Calculated properties

Au$_2$Cs$_2$Te$_4$Ti [P4$_2$/mcm]; HSE06; theoretical least direct gap 1.79 eV
zinc-blende boron arsenide; HSE06; theoretical least direct gap 4.10 eV; theoretical band gap with spin-orbit coupling 1.76 eV [experimental value: smallest direct gap 4.12 eV (298 K, ellipsometry), band gap 1.82 eV (cubic (zinc blende), single crystal, 300 K, UV-visible absorption)]
BaLaPd2 [Pmn21]; r2SCAN; volume 28 Å³ per atom
Ca$_3$Li$_6$MgN$_8$P$_2$ [P1]; r2SCAN; electronic permittivity by r2SCAN 4.44
CdF$_6$Ni [R$\bar{3}$], start: r²SCAN; G0W0 from r2SCAN; least direct gap by G0W0 from r2SCAN 4.34 eV; excess of the least direct gap over the band gap by G0W0 from r2SCAN 0.00 eV
Be31InPTe31 [Cm]; r2SCAN; net magnetic moment 0.0 μB per atom
Br$_3$GaNi$_{12}$Te$_{20}$ [P$\bar{3}$m1]; r2SCAN+rVV10; net magnetic moment 0.0 μB per atom
Au$_7$Ir$_3$Zr$_5$ [Cm], (001) surface, sites: 2; the study of adsorption in the RPA (on RPBE's orbitals and r2SCAN's structures); adsorption energy of CO in the RPA -1.67 eV
HI$_2$Na$_3$ [Pnma]; r2SCAN+rVV10; net magnetic moment 0.0 μB per atom
CrPPd [P$\bar{6}$2m]; PBEsol; bulk modulus 162 GPa
F$_8$Ge$_3$ [P2$_1$/c]; r2SCAN+rVV10; density 4.29 g/cm³; energy above competing phases -25 meV/atom; cohesive energy 4.18 eV/atom
Mg$_2$NNaZr$_2$ [P$\bar{3}$m1]; r2SCAN; bulk modulus 53 GPa
alpha-gadolinium sesquisulfide; HSE06; net magnetic moment 0.0 μB per atom
zinc-blende aluminium phosphide [F$\bar{4}$3m]; r2SCAN; formation energy -0.7 eV per atom [experimental value: formation enthalpy -166.6 kJ/mol (sphalerite)]
Gd$_8$O$_{19}$Si$_4$ [P2$_1$]; r2SCAN (remark: the magnetic order is undecided); largest atomic moment 6.87 μB; magnetisation 0.00 T; lead of parallel spins over the best other order -2 meV per magnetic atom
Cu$_8$GdLiMg$_2$Se$_{12}$Si$_4$Te$_4$ [Pm]; r2SCAN (remark: the magnetic order is undecided); largest atomic moment 6.99 μB; magnetisation 0.11 T
In$_4$Pt$_2$Y$_5$ [Pbam], (110) surface; r2SCAN; surface energy 1.2 J/m²
Ag$_7$Al$_7$F$_{32}$MgRu [P1]; HSE06; theoretical band gap 3.0 eV
AuO$_6$Y$_3$ [Cmmm]; PBEsol; shear modulus 61 GPa; Young's modulus 160 GPa
Ag$_2$GeSTe$_2$ [Cmc2$_1$]; a search for surface states (r2SCAN+rVV10) (remark: a narrow gap among heavy atoms, without spin-orbit coupling); theoretical semilocal surface band gap 0.24 eV
GdAg16Al7B8O32 [I-4]; r2SCAN; formation energy -1.9 eV per atom
HgInPSe [R3m]; HSE06; theoretical least direct gap 0.64 eV; theoretical band gap with spin-orbit coupling 0.54 eV
C14 zirconium dialuminide, (11$\bar{2}$2) surface; r2SCAN; surface energy 1.8 J/m²
IrRe$_3$YZr [P6$_3$mc]; r2SCAN; density 14.51 g/cm³; cohesive energy 7.07 eV/atom; states at Fermi level 0.579 per eV per atom